Simulation summary

We ran r2SCAN on SrMg₂ZnGa (space group I4mm, No. 107) and found that its volume is 24 Å3/atom.
We ran r2SCAN on Sc₃Ir₂In (space group P4/mmm, No. 123) and found that its volume is 19 Å3/atom.
When Ti₃AuN (space group Cmcm, No. 63) is calculated with r2SCAN, the volume is 14 Å3/atom.
We ran r2SCAN+rVV10 on In₃Sb (space group P6₃/mmc, No. 194) and found that its volume is 27 Å3/atom.
We ran r2SCAN on Ba2Sr3Ca4 (space group C2/m) and found that its volume is 52 Å3/atom.
We ran r2SCAN on Y₂CoNiB₂N₂ (space group P4̄m2, No. 115) and found that its volume is 11 Å3/atom.
Experiment gives C12H8CdN8S2 (P-1) a volume of 12.05 Å³/atom (173 K, diffraction). We ran r2SCAN+rVV10 on C12H8CdN8S2 (space group P-1) and found that its volume is 12 Å3/atom.
When In₃NpF₇ (space group Cm, No. 8) is calculated with r2SCAN, the volume is 21 Å3/atom.
When BaAu₃As (space group I4mm, No. 107) is calculated with r2SCAN, the volume is 24 Å3/atom.
We ran r2SCAN on Y2TaRu3 (space group Cmmm) and found that its volume is 18 Å3/atom.
When Y₄Ir₇Ge₆ (space group Im3̄m, No. 229) is calculated with r2SCAN, the volume is 17 Å3/atom.
We ran r2SCAN+rVV10 on Ba₂CaS₃ (space group P3̄m1, No. 164) and found that its volume is 29 Å3/atom.
When HfRuPtZn (space group F4̄3m, No. 216) is calculated with r2SCAN, the volume is 16 Å3/atom.
We ran r2SCAN on Sc₆PdGa₂ (space group Immm, No. 71) and found that its volume is 21 Å3/atom.
When RbScSn₂F₈ (space group P1̄, No. 2) is calculated with r2SCAN, the volume is 17 Å3/atom.
When TaOBr₂Cl (space group C2/m, No. 12) is calculated with r2SCAN+rVV10, the volume is 25 Å3/atom.
When Ba₂CuZn₇ (space group P4̄m2, No. 115) is calculated with r2SCAN, the volume is 22 Å3/atom.
We ran r2SCAN on MgZn₄Bi (space group F4̄3m, No. 216) and found that its volume is 18 Å3/atom.
We ran r2SCAN on CaSc₃Rh₄ (space group R3̄m, No. 166) and found that its volume is 17 Å3/atom.
When CrWF₆ (space group R3̄, No. 148) is calculated with r2SCAN+U, the volume is 13 Å3/atom.
When Li₅Cr₂V₅O₁₂ (space group P1, No. 1) is calculated with r2SCAN+U, the volume is 9 Å3/atom.
We ran r2SCAN on Y₂PtAuGa₄ (space group Amm2, No. 38) and found that its volume is 19 Å3/atom.
We ran r2SCAN+rVV10 on Cs₂CaMgP₂ (space group P4̄m2, No. 115) and found that its volume is 31 Å3/atom.
When La₆Ru₂IrAu (space group R3, No. 146) is calculated with r2SCAN, the volume is 31 Å3/atom.